We ran DFT-PBEsol on W2SSe3 (space group P-1) and found that its calculated bandgap energy is 0.0 eV.

We ran HSE06+D3(BJ) on tungsten dioxide (space group No. 160) and found that its calculated bandgap energy is 1.6 eV.

We ran DFT-HSE06 on Ca<sub>2</sub>LiOP (space group No. 123) and found that its calculated bandgap energy is 1.3 eV.

We ran B3LYP on Al<sub>2</sub>GaN<sub>3</sub> (space group No. 119) (+2.4% strain along [100], no Poisson relaxation) and found that its calculated bandgap energy is 4.8 eV. As measured, Al2GaN3 (alloy, P63mc) has a band gap of 4.87 eV (film, optical transmittance and reflectance).

We ran DFT-r2SCAN on K2HgSnSe4 (space group I-42m) (at 1 GPa) and found that its calculated bandgap energy is 2.0 eV. Measurements on K2HgSnSe4 (tetragonal) at ambient pressure find a band gap of 2.01 eV.

When In<sub>4</sub>LuSc<sub>3</sub> (space group No. 139) is calculated with PBEsol+SOC, the calculated bandgap energy is 0.0 eV.

When Co<sub>4</sub>ScTi (space group No. 216) (in the ScHfCo<sub>4</sub> lattice) is calculated with PBEsol+SOC, the calculated bandgap energy is 0.0 eV.

When AlAs<sub>2</sub>B (space group No. 160) ((0001)-plane biaxial strain: +1%) is calculated with PBEsol0, the calculated bandgap energy is 1.8 eV.

When Be<sub>4</sub>O<sub>3</sub>S (space group No. 38) (+2% (001) biaxial strain, out-of-plane dimension fixed) is calculated with HISS, the calculated bandgap energy is 4.9 eV.

When La2PtGe3 (space group Imm2) (on the lattice of La2PtSi3) is calculated with HISS, the calculated bandgap energy is 0.0 eV.

We ran WC on ordered SrS<sub>0.5</sub>Se<sub>0.5</sub> (space group No. 123) and found that its calculated bandgap energy is 2.2 eV.

We ran DFT-PBEsol on Mo<sub>2</sub>RuV<sub>3</sub> (space group No. 123) and found that its calculated bandgap energy is 0.0 eV.

When Co<sub>4</sub>P<sub>4</sub>S<sub>3</sub>Se (space group No. 146) is calculated with DFT-r2SCAN, the calculated bandgap energy is 1.3 eV.

When BaGa<sub>2</sub>Pt<sub>2</sub> (space group No. 139) (in the BaAu<sub>2</sub>Ga<sub>2</sub> lattice) is calculated with DFT-HSE06, the calculated bandgap energy is 0.0 eV.

We ran DD-RSH-CAM on Ba<sub>2</sub>O<sub>6</sub>Pb<sub>3</sub>Sn (space group No. 1) and found that its calculated bandgap energy is 2.9 eV.

We ran HISS+SOC on MoS<sub>4</sub>V (space group No. 6) and found that its calculated bandgap energy is 0.0 eV.

We ran DFT-HSE06 on MoPt<sub>5</sub> (space group No. 189) and found that its calculated bandgap energy is 0.0 eV.

We ran DFT (LDA) on barium disilicide (space group No. 191) ((11-20)-plane biaxial strain: -1%) and found that its calculated bandgap energy is 0.0 eV. In the lab, unstrained BaSi2 (phase not stated) shows a band gap of 1.3 eV (indirect, approximate).

We ran DFT-r2SCAN on HfN<sub>2</sub>OZr (space group No. 107) and found that its calculated bandgap energy is 2.2 eV.

We ran DFT-r2SCAN on BiGa<sub>2</sub>S<sub>8</sub>Sb (space group No. 65) and found that its calculated bandgap energy is 0.0 eV.

When In<sub>4</sub>Sr<sub>3</sub> (space group No. 71) is calculated with WC (remark: doubtful: it relaxed to a cell whose proportions differ from the given one's by over 8%), the calculated bandgap energy is 0.0 eV.

We ran DD-r2SCANH on AlCdInSeTe<sub>3</sub> (space group No. 1) and found that its calculated bandgap energy is 2.4 eV.

When S<sub>2</sub>SeZn<sub>3</sub> (space group No. 160) is calculated with DFT-HSE06, the calculated bandgap energy is 2.7 eV.

When BN<sub>2</sub>Sc (space group No. 160) is calculated with PBEsol0, the calculated bandgap energy is 3.6 eV.

When CsIS<sub>3</sub> (space group No. 160) is calculated with DFT-HSE06, the calculated bandgap energy is 1.9 eV.

When CsI<sub>3</sub>K<sub>2</sub> (space group No. 164) is calculated with DFT-HSE06, the calculated bandgap energy is 4.8 eV.

We ran DFT-HSE06 on AgGdTe<sub>2</sub> (space group No. 113) and found that its calculated bandgap energy is 1.6 eV.

When ordered Hf<sub>1.5</sub>Zr<sub>0.5</sub>Rh (space group No. 123) is calculated with vdW-DF2, the calculated bandgap energy is 0.0 eV.

We ran AM05 on Co<sub>4</sub>CuZr (space group No. 216) and found that its calculated bandgap energy is 0.0 eV.

When Cu<sub>2</sub>IrPt (space group No. 99) (in the IrNiCu<sub>2</sub> lattice) is calculated with revTPSS, the calculated bandgap energy is 0.0 eV.

When Au<sub>2</sub>Pt (space group No. 164) is calculated with HISS+SOC, the calculated bandgap energy is 0.0 eV.

We ran LDA (VWN) on InGa3As4 (space group P-43m) and found that its calculated bandgap energy is 0.0 eV. Experiment gives In0.25Ga0.75As (alloy, F-43m) a band gap of 1.18 eV (film, strained on GaAs, optical measurement).